{"formula": "Zn4CdS5", "sg": "I-4m2", "xc": "r2SCAN", "directional harmonic mean hole mass ⟨1/m_h*⟩⁻¹ [mₑ]": 0.423}
{"formula": "Ag3Mg2Ca", "sg": "P4/mmm", "xc": "PBEsol", "volume [Å^3/atom]": 19.8}
{"formula": "Zr6CSb", "sg": "R-3", "xc": "MACE-MPA-0 (machine-learned potential)", "volume [Å^3/atom]": 20.5}
{"formula": "SnGe5C2", "sg": "R3m", "case": "biaxial ε_∥ = +0.75%, (0001) plane", "xc": "TPSS", "D(E) averaged from about 0.2 eV below to about 0.2 eV above E_F [states/eV per atom]": 0.089}
{"formula": "FeNaCs2Cl6 double perovskite", "xc": "HSE06", "volume [Å^3/atom]": 28.5, "measured": "volume = 27.64 Å³/atom (300 K, diffraction)"}
{"formula": "CaSrBa2", "sg": "F-43m", "xc": "HSE06", "E_f [eV atom⁻¹]": 0.02}
{"formula": "Cd2Mg2S3Se", "sg": "R3m", "xc": "PBEsol", "bulk elastic modulus [GPa]": 56}
{"formula": "AgZr2As4", "sg": "P-4m2", "xc": "PBEsol", "volume [Å^3/atom]": 19.2}
{"formula": "InLuY2Mg2", "sg": "P-3m1", "xc": "r2SCAN+D3(BJ)-ATM", "D(E) averaged from about 0.4 eV below to about 0.4 eV above E_F [states/eV per atom]": 0.698, "E_mix (ref. Mg2Y3In and Mg2Lu3In, both P-3m1) [meV atom⁻¹]": -4.790}
{"formula": "CaAgZnSi2", "sg": "I-4m2", "case": "-1.5% biaxial strain in the (001) plane", "xc": "LDA", "volume [Å^3/atom]": 17.1}
{"formula": "BaSrZn2SiGa", "sg": "P3m1", "xc": "PBEsol", "E_f [eV atom⁻¹]": -0.37}
{"formula": "CdI2-type NiO2", "case": "under uniaxial strain of -0.75% in the [1-100] direction", "xc": "r2SCAN+D3(BJ)", "remark": "without LO-TO splitting", "maximum zone-center phonon frequency (no LO-TO splitting) [cm-1]": 682}